2H-YCuO2 (P63/mmc): calculated and measured properties

Lattice constant a: calculated: DFT (r2SCAN) 3.532 Å; DFT (PBE) 3.552 Å; DFT (PBEsol) 3.512 Å; hybrid DFT (HSE06) 3.522 Å | expt.: 3.522 Å (powder)
Lattice constant c: calculated: DFT (r2SCAN) 11.33 Å; DFT (PBE) 11.45 Å; hybrid DFT (HSE06) 11.41 Å; DFT (PBEsol) 11.29 Å | expt.: 11.42 Å (powder)